Computed values

[HSE06] K2BaMg(PO4)2 [P-3m1]: magnetization M = 0.00 μB/atom
[r²SCAN+rVV10] TaRuB [Pmma]: magnetization M = 0.00 μB/atom
[r2SCAN] La2Pd12Si7 [P-3]: magnetization M = 0.00 μB/atom
[HSE06] MgAlCrS4 [Imma]: magnetization M = 0.00 μB/atom
[r²SCAN+rVV10] pyrite-type RhTe2: magnetization M = 0.00 μB/atom
[r²SCAN+U] Mn16MoSi15O48 [P1]: magnetization M = 0.10 μB/atom
[r2SCAN] La3O3Se [R-3]: magnetization M = 0.00 μB/atom
[r2SCAN] LiBaBS3 [P2_1/c]: magnetization M = 0.00 μB/atom
[r2SCAN] MnIr2 [Immm]: magnetization M = 0.00 μB/atom
[r2SCAN] InHf3N2 [P6_3/mmc]: magnetization M = 0.00 μB/atom
[r2SCAN] BaLaAgTe3 [Cmcm]: magnetization M = 0.00 μB/atom
[HSE06] Ca2Ga2O2Se3 [Pbcn]: magnetization M = 0.00 μB/atom
[r2SCAN] Sc2Ni3Ru [P6_3/mmc] (remark: the magnetic order is undecided): magnetization M = 0.08 μB/atom
[r²SCAN+rVV10] Pb31FeSe32 [Fmm2]: magnetization M = 0.00 μB/atom
[r2SCAN] L12 CoNi3 [Pm-3m]: magnetization M = 1.04 μB/atom [experiment: CoNi3 (alloy, Fm-3m): saturation moment per atom = 0.9625 μB (magnetic induction)]
[rev-vdW-DF2] SiSe [Cmc2_1]: magnetization M = 0.00 μB/atom
[r²SCAN+rVV10] Rb3GaSb2 [Ibam]: magnetization M = 0.00 μB/atom
[PBEsol] calcium ferrite-type NaRh2O4: magnetization M = 0.00 μB/atom
[r2SCAN] La3HgN [C2/m]: magnetization M = 0.00 μB/atom
[r2SCAN] Ti15VN8 [Imm2]: magnetization M = 0.00 μB/atom
[r²SCAN+D4] chalcostibite CuSbS2: magnetization M = 0.00 μB/atom
[r2SCAN] Ba4Pd3 [I-43d]: magnetization M = 0.00 μB/atom
[r2SCAN] La2MoN3 [Immm]: magnetization M = 0.00 μB/atom
[r²SCAN+rVV10] Y2CuGe [Amm2]: magnetization M = 0.00 μB/atom
[HSE06] Ca5Ge2N6 [C2/c]: magnetization M = 0.00 μB/atom
[PBEsol] GaGeO3 [P-31m]: magnetization M = 0.00 μB/atom
[r2SCAN] Ca5ZnO6 [P4/mmm]: magnetization M = 0.00 μB/atom
[r2SCAN] HoCu11Si [C2/m] (remark: 4f moments left out): magnetization M = 0.00 μB/atom
[r²SCAN+rVV10] TeSe2 [C2]: magnetization M = 0.00 μB/atom
[r²SCAN+rVV10] AcGaO3 [Pm-3m]: magnetization M = 0.00 μB/atom
[r2SCAN] KAu3Sn3 [Pmmn]: magnetization M = 0.00 μB/atom
[r2SCAN] CaIn5O8 [F-43m]: magnetization M = 0.00 μB/atom